DFT results

CdHgTe2 [P-4m2], at 2 GPa
functional: CHGNet 0.3.0 (machine-learned potential)
cell volume per atom: 34.8 Å³/atom

TaTiN2 [No. 187]
functional: MACE-MPA-0 (machine-learned potential)
cell volume per atom: 10.4 Å³/atom

BaCd4La [No. 216]
functional: DFT-PBEsol
cell volume per atom: 26.4 Å³/atom

Pt3NiSi4 [No. 6], -1% (001) biaxial strain
functional: DFT-PBE
cell volume per atom: 14.4 Å³/atom

HfZrTiN3 [Imm2], -1.5% biaxial strain in the (001) plane
functional: rev-vdW-DF2
cell volume per atom: 10.9 Å³/atom

RuNi3Ge4 [Pm], +1.2% uniaxial strain along [001]
functional: DFT-PBEsol
cell volume per atom: 13.6 Å³/atom

Ga2AlAs3 [No. 44]
functional: DFT-PBEsol
cell volume per atom: 22.8 Å³/atom

demicheleite-(Cl) (BiSCl) [No. 62], +1.5% (001) biaxial strain
functional: PET-OMat-S+D3(BJ) (machine-learned potential)
cell volume per atom: 25.5 Å³/atom
experiment: unstrained BiSCl (Pnma): volume 25.33 Å³/atom (diffraction)

Cd2AsI [No. 187], at 2 GPa
functional: DFT (r2SCAN)
cell volume per atom: 26.3 Å³/atom

4H-Ge [No. 194]
functional: DFT-PBE
cell volume per atom: 24.0 Å³/atom
experiment: Ge (Fd-3m): volume 22.63 Å³/atom (diffraction)

2H-Si, +0.5% (10-10) biaxial strain
functional: SCC-DFTB (tight binding)
cell volume per atom: 20.5 Å³/atom
experiment: unstrained Si (Fd-3m): volume 20.02 Å³/atom (298 K, diffraction)

ordered SrHf0.5Ti0.5O3 [No. 38], -3% (001) biaxial strain
functional: SevenNet-0 (machine-learned potential)
cell volume per atom: 13.0 Å³/atom